[PET-OMAD-S (machine-learned potential)] MgCd5SSe2Te3 (Cm): cell volume per atom = 30.2 A^3/atom
[r²SCAN] SrGaSiH (P3m1): cell volume per atom = 18.7 A^3/atom; vs measured: volume = 19.00 Å³/atom (diffraction)
[PBE+D3(BJ)] hafnium vanadium sulfide HfVS4 (P2/m): cell volume per atom = 18.9 A^3/atom
[PBEsol] NbVCO (R3m): cell volume per atom = 10.2 A^3/atom
[Stillinger-Weber (force field)] Zn3STe2 (P3m1): cell volume per atom = 25.5 A^3/atom
[PW91] InGaNSb (R3m): cell volume per atom = 23.0 A^3/atom
[PBE] intermetallic In3W (Fm-3m): cell volume per atom = 21.7 A^3/atom
[rSCAN] Mg3P2 (magnesium phosphide) (Pn-3m): cell volume per atom = 21.5 A^3/atom; vs measured: volume = 20.75 Å³/atom (diffraction)
[rSCAN] tantalum vanadium boride TaVB4 (Immm): cell volume per atom = 8.5 A^3/atom
[SevenNet-0 (machine-learned potential)] ordered Ba0.5Sr0.5TiO3 (Fm-3m): cell volume per atom = 12.7 A^3/atom
[PBEsol] Ba2ZrTiO6 (Fm-3m): cell volume per atom = 13.6 A^3/atom
[PBE] AuP2I (Pmma): cell volume per atom = 25.9 A^3/atom
[PBE] ordered Al0.25In0.75As (P-43m): cell volume per atom = 27.8 A^3/atom
[PET-MAD-S 1.6+D3(BJ) (machine-learned potential)] ZrGeTe4 (Cmc21): cell volume per atom = 29.6 A^3/atom; vs measured: volume = 29.04 Å³/atom (150 K, diffraction)
[PBEsol] dhcp cobalt (P63/mmc): cell volume per atom = 10.5 A^3/atom; vs measured: Co (Fm-3m): volume = 11.17 Å³/atom (diffraction)
[PBEsol] SnSi2O6 (C2): cell volume per atom = 14.1 A^3/atom
[PBE] ordered Hf0.5Ti0.5N (Pmmn): cell volume per atom = 10.8 A^3/atom
[SevenNet-l3i5 (machine-learned potential)] In2Ga2AlAs4P (Cm): cell volume per atom = 25.3 A^3/atom
[r²SCAN] copper nickel selenide CuNiSe2 (P3m1): cell volume per atom = 18.5 A^3/atom
[MEAM (force field)] hcp Rh (P63/mmc): cell volume per atom = 13.7 A^3/atom; vs measured: Rh (Fm-3m): volume = 13.75 Å³/atom (diffraction)
[PBE] AlB2P3 (P3m1): cell volume per atom = 14.6 A^3/atom
[PET-OMAD-S (machine-learned potential)] ordered Sc0.6Ga0.4N (I4/mmm): cell volume per atom = 10.6 A^3/atom
[PET-OMat-S+D3(BJ) (machine-learned potential)] WSTe (R3m): cell volume per atom = 20.5 A^3/atom
[PBEsol] Pb3CdSe2Te2 (C2/m): cell volume per atom = 29.2 A^3/atom
[PET-MAD-S 1.6+D3(BJ) (machine-learned potential)] ordered Zn0.5Cd0.5F2 (Cmmm): cell volume per atom = 13.2 A^3/atom
[MEAM (force field)] intermetallic AlNi (C2/m): cell volume per atom = 12.4 A^3/atom; vs measured: AlNi (Pm-3m): volume = 11.96 Å³/atom (diffraction)
[PET-OMAD-S+D3(BJ) (machine-learned potential)] HfTiO4 (P2/c) (remark: doubtful: it relaxed to a cell whose proportions differ from the given one's by over 8%): cell volume per atom = 10.1 A^3/atom
[SevenNet-l3i5 (machine-learned potential)] InGaScAlO6 (R3): cell volume per atom = 10.9 A^3/atom
[PET-OMAD-S (machine-learned potential)] tin silicide SnSi2 (I41/amd): cell volume per atom = 19.5 A^3/atom
[PET-MAD-S 1.6 (machine-learned potential)] Al4PBi2Sb (I-42m): cell volume per atom = 28.2 A^3/atom
[SevenNet-l3i5 (machine-learned potential)] ordered Al0.5In0.25Ga0.25Te0.75Se0.25 (Immm): cell volume per atom = 25.7 A^3/atom
[PBEsol] NaLaS2 (I41/amd): cell volume per atom = 24.8 A^3/atom